Simulation summary

[HSEsol] omega-phase niobium, uniaxial strain ε = -1.5% along [1-100]: calculated band-gap energy = 0.00 eV [lab value: unstrained Nb (Im-3m): band gap 0 eV (a metal, no gap)]
[r2SCAN meta-GGA] NbTiZnIn in P4mm, No. 99: electrical resistivity at 300 K = 18.0 micro-ohm cm
[r2SCAN meta-GGA] YRhC2 in C2, No. 5: a-axis lattice constant = 4.667 angstrom, length of lattice vector b = 6.493 angstrom, unit cell dimension c = 3.521 angstrom, density ρ = 6.718 g/cm3, mean nearest-neighbour distance = 1.865 angstrom, average distance between Y and its 14 nearest neighbours = 2.862 angstrom
[GFN1-xTB (tight binding)] ordered BeTe0.75Se0.25 in Amm2, No. 38, +2% isotropic strain within the (010) plane: elastic strain energy = 8.347 meV per atom, mean biaxial stress (tension positive) = 3.042 GPa
[DFT (PBEsol)] zinc metasilicate in P-1, No. 2 (remark: without LO-TO splitting): top zone-centre optical mode = 939 cm⁻¹
[AM05] Mg2SiTe2Se2 in Fmm2, No. 42: average ε∞ = 5.725, directionally averaged long-wavelength refractive index = 2.393
[DFT (PBEsol)] SrCd4Se2S3 in Immm, No. 71 (remark: doubtful: the gap is so narrow that the bands may be inverted): CBM effective mass = 0.35 m_e
[EAM (force field)] NiAl2 in Fm-3m, No. 225 (remark: without LO-TO splitting): top zone-centre optical mode = 240 cm⁻¹
[TASK] CrAg3Te4 in P-43m: density of states N(E) averaged over approximately EF ± 0.2 eV = 0.504 states/eV per atom, DOS spin polarization near EF = 32.73 %, maximum local spin moment = 3.299 Bohr magnetons
[rev-vdW-DF2] Mg2Pd3As in R-3m, No. 166: average volume per atom = 16.8 Å3/atom
[HSE06 hybrid DFT] Zr3Ni2Ga in P4/mmm, No. 123 (remark: without LO-TO splitting): top zone-centre optical mode = 212 cm⁻¹
[r2SCAN meta-GGA] B7N5P2 in I-4m2, No. 119: CBM effective mass = 0.89 m_e
[MACE-MPA-0 (machine-learned potential)] Na2InGaS4 in I-4, No. 82: C44 = 20.62 GPa, Voigt-Reuss-Hill Poisson ratio ν_VRH = 0.336, longitudinal sound speed in the polycrystalline material = 4.115 km s⁻¹, speed of sound (shear waves, polycrystal) = 2.047 km s⁻¹, Debye temperature from elastic constants = 232.4 K
[BEEF-vdW] alpha-lithium oxide, uniaxial strain ε = +3% along [001]: elastic strain energy = 5.519 meV per atom, uniaxial stress (tension positive) = 6.317 GPa
[HSE06 hybrid DFT] Hf2ZrGa3 in Cmmm, No. 65, +0.75% isotropic strain within the (001) plane: lowest zone-centre optic mode frequency (negative when imaginary) = 112.0 cm⁻¹
[DFT (PBEsol)] LaNi2Mg in R-3m, No. 166, at the lattice parameters of LaNi2In: density of states N(E) averaged over approximately EF ± 0.2 eV = 0.647 states/eV per atom, mean carrier speed at the Fermi energy = 3.435 10⁵ m/s, Drude plasma energy ħω_p averaged over directions = 3.840 eV, bare in-plane plasma frequency ωp,ab = 4.276 eV, directionally averaged resistivity–mean free path product = 14.46 10⁻¹⁶ Ω m², in-plane ρ0 × λ (⊥ c) = 12.13 10⁻¹⁶ Ω m²
[DD-PBE0] alpha-PbO in P4/nmm, -1.5% uniaxial strain along [001]: calculated direct gap Eg,dir = 3.232 eV [lab value: unstrained PbO (P4/nmm): smallest direct gap 2.84 eV (300 K, optical absorption)]
[HSE06 hybrid DFT] Hf3GeO8 in Pmmm, No. 47: lowest zone-centre optic mode frequency (negative when imaginary) = 58.43 cm⁻¹
[r2SCAN meta-GGA] Ca3MgCu2 in P4/mmm, -0.5% biaxial strain in the (100) plane: average volume per atom = 24.9 Å3/atom
[DFT (PBEsol)] MgHg3Se2Te2 in P3m1, No. 156, under 8 GPa (remark: without LO-TO splitting): top zone-centre optical mode = 320 cm⁻¹
[MACE-MPA-0 (machine-learned potential)] Pb2HgSeS2 in C2/c, No. 15: average volume per atom = 28.0 Å3/atom
[HSE06 hybrid DFT] ordered Hf0.75Ti0.25N in Cmmm, No. 65: calculated band-gap energy = 0.00 eV
[HSE06+D3(BJ)] HfSSe in P-3m1, No. 164: calculated direct gap Eg,dir = 2.313 eV
[r2SCAN meta-GGA] Cs2SeF2Cl4 in I4/mmm, No. 139, uniaxial strain ε = +2.25% along [110]: mean strain normal to the load axis = -0.546 %
[PBEsol+D3(BJ)] CdI2-type silicon disulfide in P-3m1, No. 164, uniaxial strain ε = +1% along [11-20]: lowest zone-centre optic mode frequency (negative when imaginary) = 249.9 cm⁻¹
[r2SCAN meta-GGA] BaCuAl2 in R-3m (remark: doubtful): bare in-plane plasma frequency ωp,ab = 5.213 eV, ωp ∥ c = 3.534 eV
[HSE06 hybrid DFT] Cs2BaMnBr6 in P-3m1, No. 164, at the lattice parameters of Cs2SrMnBr6: net magnetization = 0.50 Bohr magnetons per atom
[SCAN+rVV10] AuCu3 in Pmm2, No. 25: density of states N(E) averaged over approximately EF ± 0.2 eV = 0.290 states/eV per atom, mean carrier speed at the Fermi energy = 8.896 10⁵ m/s
[HSEsol] DyPdBi in F-43m (remark: not the ground state): net magnetization = 1.66 Bohr magnetons per atom
[PBEsol+D3(BJ)] AgZn2I5 in P1, at 4.5 GPa: calculated direct gap Eg,dir = 2.032 eV
[DFT-LDA] SiSe2F5 in C2/m, No. 12, +2.25% shear deformation between [100] and [010]: calculated band-gap energy = 0.00 eV
[PET-OMat-S (machine-learned potential)] Ta2PtTi3 in R-3m: heat of formation = -0.30 eV per atom